DFT results

With DFT (r2SCAN), we obtain for monoclinic HgGa₂S₂Se₂ (C2) (at 1 GPa) a relative change in volume ΔV/V0 of -2.308 %.

Calculations on HfSc2B6 (P6/mmm) with hybrid DFT (HSE06) yield a ΔHf of -0.98 eV/atom.

With DFT (PBEsol), we obtain for tetragonal BaAuGaGe₂ (I4̄m2) a mean atomic volume of 22.1 A^3/atom.

Calculations on monoclinic Rb₂Li₂ThO₄ (C2/m) with DFT (LDA) yield a mean atomic volume of 16.2 A^3/atom.

Calculations on cubic Ti₂CoPb (F4̄3m) with SevenNet-0 (machine-learned potential) yield a ΔHf of 0.05 eV/atom.

With hybrid DFT (HSE06), we obtain for Cd3MgSe4 (I-42m) a lowest optical-branch frequency at the BZ center (negative for an imaginary mode) of 51.15 cm-1.

Calculations on monoclinic GeTe₂ (germanium ditelluride) (P2₁/c) with HSEsol+SOC yield a calculated Eg (direct) of 0.794 eV.

As measured, unstrained Ba2LaRuO6 (P-1) has an ordered moment of 1.96 μB (powder, for Ru, neutron diffraction). Calculations on rhombohedral Ba₂LaRuO₆ (R3̄) (+2% strain along the [0001] axis, no transverse cell relaxation) with B1WC (remark: not the ground state) yield a largest on-site spin moment of 2.109 μ_B.

With DFT (PBEsol), we obtain for galena (PbS) (Fm-3m) (+0.5% uniaxial strain along [110]) a lowest optical-branch frequency at the BZ center (negative for an imaginary mode) of 63.97 cm-1.

Experimentally, Al2Se3 (defect wurtzite, P63mc) has a band gap of 3.1 eV (300 K). Calculations on Al2Se3 (R-3) with DFT (PBEsol) yield a calculated Eg (direct) of 1.279 eV.

Calculations on cubic ZrPtPdZn (F4̄3m) with HSE03 yield a lowest optical-branch frequency at the BZ center (negative for an imaginary mode) of 82.55 cm-1.

Calculations on monoclinic MnCo₃Ga₂ (P2/m) with r2SCAN+rVV10 yield a density of states N(E) averaged over approximately EF ± 0.4 eV of 0.657 states/eV per atom, a spin polarization near the Fermi level of -2.65 % and a largest on-site spin moment of 3.328 μ_B.

Calculations on orthorhombic BaAgAuS₂ (Cmme) with hybrid DFT (HSE06) yield a cell parameter a of 6.075 Å, a unit-cell parameter b of 13.98 Å, a unit-cell parameter c of 5.531 Å, a density ρ of 7.157 g/cm3 and an average nearest-neighbor distance of 2.591 Å.

With PET-OMAD-S (machine-learned potential), we obtain for Hf3BN2 (Immm) a mean atomic volume of 12.1 A^3/atom.

Calculations on hexagonal Co₃N (tricobalt nitride) (P6₃22) (-2.25% (112̄0) biaxial strain, out-of-plane dimension fixed) with PET-OMat-S (machine-learned potential) yield a strain energy per atom of 15.07 meV atom⁻¹ and an avg. in-plane stress (+ = tension) of -11.86 GPa.

With rVV10, we obtain for trigonal InGa₇Se₆S₂ (P3m1) (under uniaxial strain of -1% in the [112̄0] direction) a calculated Eg of 0.38 eV.

Calculations on tetragonal LiBaSb (P4/nmm) with DFT (PBEsol) yield a lowest optical-branch frequency at the BZ center (negative for an imaginary mode) of 63.74 cm-1.

Calculations on Na2AgTlBr5Cl (P1) with PET-OMat-S (machine-learned potential) yield a GH of 4.35 GPa, an E_Hill of 12.10 GPa, an ω_max(Γ) of the simulation cell of 171.5 cm-1, a formation energy referenced to the R3 phases of Na₂AgTlCl₆ and Na₂AgTlBr₆ of 1.675 meV atom⁻¹, a VRH Poisson's ratio of 0.393 and a longitudinal acoustic velocity (polycrystalline average) of 2.371 km/s.

With BEEF-vdW, we obtain for RbY2TlS4 (P-6m2) (remark: doubtful) a CBM effective mass of 1.51 m0.

With DFT (r2SCAN), we obtain for tetragonal CoRuPd₂Si₂ (P4̄m2) a net magnetization of 0.34 μ_B/atom.

Calculations on tetragonal MgZnTe₂ (P4̄m2) (under uniaxial strain of -1.2% in the [001] direction) with TM yield a strain energy per atom of -0.202 meV atom⁻¹ and a uniaxial stress (+ tensile, − compressive) of -0.401 GPa.

Calculations on tetragonal Pt₈Cu (I4/mmm) with vdW-DF3-opt1 yield a mean atomic volume of 14.8 A^3/atom.

With PET-OMAD-S (machine-learned potential), we obtain for cubic LiHfPtGa (F4̄3m) a ΔHf of -0.81 eV/atom.

With SevenNet-l3i5+D3(BJ) (machine-learned potential), we obtain for tetragonal Cd₃S₂Te (I4̄m2) a mean atomic volume of 28.1 A^3/atom.